DFT results

formula, space group, case, theory, remark, highest Γ-point phonon frequency [cm-1], experimental value
GaIn2Sc2N5, No. 160, -, DFT (PBEsol), without LO-TO splitting, 626, -
InAg, No. 123, +0.5% (100) biaxial strain, DFT (PBE), without LO-TO splitting, 123, -
Cd2SeTe, P3m1, "+3% biaxial strain in the (0001) plane, other dimensions held", bond-order (force field), without LO-TO splitting, 200, -
ordered GaSe0.5S0.5, -, 2D form, r2SCAN meta-GGA, without LO-TO splitting, 351, -
Mg2CdZnO4, P4mm, "+1.6% uniaxial strain along [110], other dimensions held", MACE-MPA-0 (machine-learned potential), without LO-TO splitting, 528, -
Pb2Ge2SeTe3, No. 47, -, MACE-MPA-0 (machine-learned potential), without LO-TO splitting, 153, -
SnGeTe2, R-3m, +1.2% biaxial strain in the (0001) plane, DFT-LDA, without LO-TO splitting, 144, -
Be4SnSSe4, No. 44, -, PET-MAD-S 1.6 (machine-learned potential), without LO-TO splitting, 590, -
B2AsSb, No. 156, "-2.4% biaxial strain parallel to (0001), zero out-of-plane strain", DFT (PBEsol), without LO-TO splitting, 702, -
WNbS3Se, No. 156, -, GFN1-xTB (tight binding), without LO-TO splitting, 433, -
SrAl2B2S7, R32, -, MACE-MPA-0 (machine-learned potential), without LO-TO splitting, 786, -
PbCaF4, R-3m, -, PET-MAD-S 1.6+D3(BJ) (machine-learned potential), without LO-TO splitting, 328, -
ZrPtS4, C2/m, +1.6% uniaxial strain along [001], rVV10, without LO-TO splitting, 328, -
Ge2NBr, No. 31, -, DFT-LDA, without LO-TO splitting, 600, -
GaAu2Ag, No. 216, -, RPBE, without LO-TO splitting, 123, -
ordered Mg0.25Zn0.75O, No. 25, -3% (001) biaxial strain, DFT (PBEsol), without LO-TO splitting, 567, -
Ni2EuKAs2, No. 164, -, PET-OMat-S (machine-learned potential), without LO-TO splitting, 249, -
potassium tetrachloropalladate(II) (K2PdCl4), No. 123, -, PET-OMAD-S+D3(BJ) (machine-learned potential), without LO-TO splitting, 336, "highest zone-centre phonon = 332 cm⁻¹ (powder, far-infrared spectrum)"
hcp Ag, P63/mmc, "-3.6% biaxial strain in the (0001) plane, other dimensions held", r2SCAN meta-GGA, without LO-TO splitting, 187, -
cinnabar-type mercury selenide, No. 154, "+2.25% biaxial strain parallel to (0001), zero out-of-plane strain", PBE+D3(BJ), without LO-TO splitting, 212, "unstrained HgSe (F-43m): highest zone-centre phonon = 133 cm⁻¹ (90 K, Raman scattering)"
rutile ruthenium dioxide, -, "[001] axis strained by +1%, remaining dimensions unchanged", optB88-vdW, without LO-TO splitting, 688, "unstrained RuO2 (rutile, P42/mnm): highest zone-centre phonon = 715 cm⁻¹ (B2g, highest of Raman-active modes only, Raman scattering)"
AlB2-type lutetium diboride, -, -, r2SCAN meta-GGA, without LO-TO splitting, 691, -
indium(III) telluride (In2Te3), -, 2D form, DFT (PBE), without LO-TO splitting, 146, -
NbP, I41md, "+1% biaxial strain in the (001) plane, other dimensions held", MACE-MPA-0 (machine-learned potential), without LO-TO splitting, 269, "unstrained NbP (I41md): highest zone-centre phonon = 391 cm⁻¹ (single crystal, Raman at room temperature)"